In2PSb in P3m1, no. 156 was studied in DFT-r2SCAN, where its density equals 5.236 g cm⁻³, its avg. NN distance rNN equals 2.644 angstrom, its a-axis lattice constant equals 4.394 angstrom, its c equals 29.01 angstrom and its mean distance between the indium site and the 4 closest atoms equals 2.704 angstrom.

Within DFT-r2SCAN, Pb2NiF6 in P-3m1 is found to have an average electron effective mass of 1.55 m_0.

Within DFT (LDA), C44H34N2Se6 in P-1, no. 2 is found to have an atomic volume of 10 Å^3/atom.

Within DFT-PBEsol, Ca2Pt2Zn in Immm, no. 71 is found to have an atomic volume of 20 Å^3/atom.

Within MS-B86bl, LuNiGa5 in P4/mmm, no. 123 (+4.5% biaxial strain in the (001) plane) is found to have a density of states within about 0.2 eV of the Fermi energy of 0.387 states/eV per atom.

BaPb3 in R-3m (+2.25% uniaxial strain along [0001]) was studied in DFT-PBEsol, where its atomic volume equals 33 Å^3/atom.

GaSb was studied in PET-OMat-S (machine-learned potential), where its calculated Vickers hardness (empirical relation) equals 4.578 GPa, its polycrystalline longitudinal elastic wave velocity vl equals 4.032 km/s, its isotropic aggregate VS equals 2.393 km/s and its θD^el equals 253.8 K. When it is measured, the Knoop hardness is 4.48 GPa (sphalerite, varies by 0.27 GPa with indenter orientation), the longitudinal speed of sound is 4.26 km/s (298 K), the transverse speed of sound is 2.52 km/s and the Debye temperature is 265 K (bulk value).

ZrTi2Pt3Si3 in P3m1 (+2% biaxial strain in the (0001) plane) was studied in DFT-HSE06, where its calculated E_gap equals 1.6 eV.

Within DFT-r2SCAN, N-Nb2O5 in C2/m, no. 12 (-1.2% biaxial strain in the (001) plane) is found to have an atomic volume of 14 Å^3/atom. Experiment gives unstrained Nb2O5 (C2/c) a volume of 11.91 Å³/atom (diffraction).

CaNiOS in Cmc21, no. 36 was studied in DFT-r2SCAN, where its density of states within about 0.4 eV of the Fermi energy equals 0.793 states/eV per atom.

Within DFT-HSE06, Zr2CrMnCo2 in Cmcm (+3% biaxial strain in the (100) plane) (remark: doubtful: it relaxed to a cell whose proportions differ from the given one's by over 8%) is found to have an atomic volume of 18 Å^3/atom.

Li2LaRuO6 in Fm-3m, no. 225 was studied in MACE-MPA-0 (machine-learned potential), where its atomic volume equals 15 Å^3/atom.